## Nb8Os intermetallic (I4/mmm)
DFT-r2SCAN results
volume: 17.4 Å³ per atom

## AgCdAlTe3 (Cm), +0.8% biaxial strain in the (001) plane
DFT-PBEsol results
volume: 31.6 Å³ per atom

## Ru7Ge3Si (P-6m2)
DFT-HSE06 results
remark: doubtful
volume: 14.7 Å³ per atom

## 4Hc-TaSe2 (P63mc), (0001) in-plane biaxial strain of -0.5%
r2SCAN+D3(BJ) results
volume: 21.9 Å³ per atom
expt.: unstrained TaSe2 (P63mc): volume = 21.75 Å³/atom (diffraction)

## Rh3NiAl4 intermetallic (P4/mmm)
HISS+SOC results
volume: 12.6 Å³ per atom

## LuBaTe2F (P4/mmm)
DFT-HSE06 results
volume: 30.7 Å³ per atom

## CdZn4S2Se3 (Imm2)
r2SCAN+rVV10 results
volume: 22.2 Å³ per atom

## PdSBr (C2/m), -1.5% biaxial strain in the (001) plane
rev-vdW-DF2 results
volume: 22.6 Å³ per atom

## triclinic CaGe2O5
rigid-ion Morse (force field) results
remark: doubtful
volume: 11.8 Å³ per atom
expt.: volume = 11.35 Å³/atom (diffraction)

## InSe (I4/mmm)
MS0 results
volume: 25.0 Å³ per atom

## Y2Ni4InSi3 (yttrium nickel indium silicide) (P-4m2)
DFT-PBEsol results
volume: 15.5 Å³ per atom

## AgAu5Sn4Sb4 (silver gold tin antimonide) (P-1), under 4 GPa
PET-OMAD-S (machine-learned potential) results
volume: 22.7 Å³ per atom